Simulation summary

Zn2VN3 (Cmc21); r2SCAN+D4; volume 11.3 Å³ per atom
La2Rh3PtSi4 (Ibam); r2SCAN meta-GGA; volume 17.7 Å³ per atom
TiBH (R-3m); r2SCAN meta-GGA; volume 7.8 Å³ per atom
ordered Hg0.5Zn0.5S (R3m); r2SCANh; volume 22.5 Å³ per atom
BaZnSe2 (Pnma); r2SCAN+rVV10; volume 27.8 Å³ per atom
Na2AgSbBr6 (C2/m); r2SCAN+rVV10; volume 28.9 Å³ per atom
HfGeTe (P4/nmm); r2SCAN meta-GGA; volume 23.7 Å³ per atom [measured: volume = 21.22 Å³/atom (diffraction)]
CsBa2LaS4 (Cmmm); r2SCAN+rVV10; volume 32.4 Å³ per atom
Rb2CuAuBr6 (I4/mmm); r2SCAN+rVV10; volume 30.2 Å³ per atom
K2GeBr6 (Fm-3m); r2SCAN+rVV10; volume 30.0 Å³ per atom
NaV2Se4 (P21/m); r2SCAN meta-GGA; volume 23.1 Å³ per atom
YbSbO4 (Cmmm); HSE06 hybrid DFT; volume 12.9 Å³ per atom
TaRhSn (P63/mmc); r2SCAN+rVV10; volume 17.0 Å³ per atom
scheelite SrWO4 (I41/a); HSE06 hybrid DFT; volume 14.8 Å³ per atom
CaLaCu2O4 (I-42m); DFT (PBE); volume 13.0 Å³ per atom
LiInH4 (I-4); r2SCAN meta-GGA; volume 17.4 Å³ per atom
KAu4In4 (I4/m), without spin polarization; r2SCAN meta-GGA; volume 25.7 Å³ per atom
KPa(BO3)2 (R-3); r2SCAN+rVV10; volume 13.9 Å³ per atom
K2Cr3S4 (Cm); r2SCAN meta-GGA; volume 24.0 Å³ per atom
Ru2VGa (Fm-3m); r2SCAN meta-GGA; volume 13.3 Å³ per atom
LiVRh2 (Fm-3m); r2SCAN meta-GGA; volume 12.6 Å³ per atom
SrTmCuTe3 (Cmcm); DFT (PBE); volume 29.6 Å³ per atom
CeThBr7 (R3m); r2SCAN+U; volume 32.9 Å³ per atom
Eu2SiO3S (C2/m); r2SCAN+rVV10; volume 15.5 Å³ per atom
LaRu3Zn2 (P6/mmm); r2SCAN meta-GGA; volume 17.4 Å³ per atom
LaAgZn3 (I4mm); r2SCAN meta-GGA; volume 20.2 Å³ per atom
RuOCl2 (Immm); r2SCAN+rVV10; volume 18.2 Å³ per atom
LaBiNi2O6 (Pc); r2SCAN+U; volume 12.0 Å³ per atom
Hf2MnB2 (P4/mbm); r2SCAN meta-GGA; volume 12.3 Å³ per atom
KNaPdH2 (P4/nmm); HSE06 hybrid DFT; volume 17.9 Å³ per atom
Mg2MnAs2 (Ibam); r2SCAN meta-GGA; volume 19.6 Å³ per atom
Ni2PSe (P-6m2); DFT (PBE); volume 14.1 Å³ per atom